DFT results

Task: estimate the GGA-PBEsol result for fluorite CdF2 (Fm-3m).
Answer: theoretical VBM–CBM gap 2.92 eV
Experimentally, it has a band gap of 8.0 eV (approximate value).

Task: estimate the GGA-PBEsol result for tetragonal Cs2MoOI5 (No. 107) (remark: not the ground state).
Answer: directionally averaged hole effective mass (harmonic mean) 2.078 m_0 and largest local magnetic moment (spin contribution) 0.418 Bohr magnetons

Q: What does DD-PBE0 give for trigonal CdZn5S4Se2 (No. 156)?
A: The theoretical VBM–CBM gap is 1.98 eV.

Task: estimate the SevenNet-0 (machine-learned potential) result for tetragonal CoNiAl2 (No. 123) (in the CoNiZn2 lattice) (remark: doubtful: it relaxed to a cell whose proportions differ from the given one's by over 8%).
Answer: lowest Γ-point phonon frequency excluding acoustic modes (imaginary reported as negative) 79.15 1/cm

Q: What does PET-OMat-S (machine-learned potential) give for cubic FeNbF6 (No. 225) (ε_biax = +0.5% in the (001) plane) (remark: without LO-TO splitting)?
A: The highest phonon wavenumber at q = 0 (without LO–TO splitting) is 618 1/cm.

Q: What does MACE-MPA-0 (machine-learned potential) give for rhombohedral ordered Hg0.2Zn0.8S0.2Se0.8 (No. 160) (ε_biax = +1% in the (10-10) plane)?
A: The average volume per atom is 24.6 Å³ per atom.

Task: estimate the r²SCAN result for orthorhombic Ta2O5 (No. 65) (ε_biax = +0.8% in the (010) plane).
Answer: average volume per atom 13.9 Å³ per atom
Experimentally, unstrained Ta2O5 (Pmmm) has a volume of 12.73 Å³/atom (diffraction).

Q: What does HSE06 give for rhombohedral ordered In0.2Ga0.8P0.4As0.6 (No. 160) (2 GPa)?
A: The theoretical VBM–CBM gap is 1.59 eV.